Simulation summary

With rev-vdW-DF2, we obtain for monoclinic ZrTeS4 in P2/m, no. 10 a volume of 23.6 Å³ per atom.
Calculations on hexagonal UPtSn in P-62m, no. 189 (+1% [1-100] uniaxial strain) with r2SCAN meta-GGA yield a net magnetic moment of 1.01 μB per atom.
With MACE-MPA-0 (machine-learned potential), we obtain for A15 Ti3Ir in Pm-3n, no. 223 (+0.75% [110] uniaxial strain) a volume of 15.4 Å³ per atom. Experimentally, unstrained Ti3Ir (Pm-3n) has a volume of 15.71 Å³/atom (diffraction).
Calculations on Tl2MnSnTe4 in I-42m (+2% biaxial strain in the (001) plane) with TPSS yield a net magnetic moment of 0.00 μB per atom.
With HSE06 hybrid DFT, we obtain for tetragonal YCu2GeP in I4mm, no. 107 (keeping the YRu2GeP lattice) a computed band gap of 0.00 eV.
With vdW-DF-cx, we obtain for KIBr2 in P63/mmc a computed smallest direct gap of 1.882 eV.
With HSE06+D3(BJ), we obtain for PtSSe in R3m (R3m order with 12% unlike pairs) a computed band gap of 0.89 eV.
Calculations on trigonal B5AlP5As in P3m1, no. 156 (-3% [11-20] uniaxial strain) with PET-OMat-S (machine-learned potential) yield an energy relative to the unstrained cell of 10.23 meV/atom and a uniaxial stress, positive in tension of -8.246 GPa.
Calculations on rhombohedral Cr4Mo in R-3m, no. 166 with PET-OMat-S (machine-learned potential) yield a bulk modulus of 212 GPa.
With HSE06+D3(BJ), we obtain for triclinic C30H32N2O2 in P-1, no. 2 (remark: doubtful: the cell isn't fully relaxed) a volume of 8.6 Å³ per atom. When it is measured, the volume is 9.14 Å³/atom (293 K, diffraction).
With DFT (PBEsol), we obtain for trigonal Al3B3As4Sb2 in P3m1, no. 156 a reflectance at 589 nm of 35.60 %, a refractive index at 589 nm of 3.884, an extinction coefficient at 589 nm of 0.520, a refractive index at 193 nm of 1.125 and an extinction coefficient at 193 nm of 2.723.
Calculations on Pt2Pd5 in C2/m (-1% biaxial strain in the (001) plane) with SevenNet-l3i5 (machine-learned potential) yield a volume of 15.4 Å³ per atom.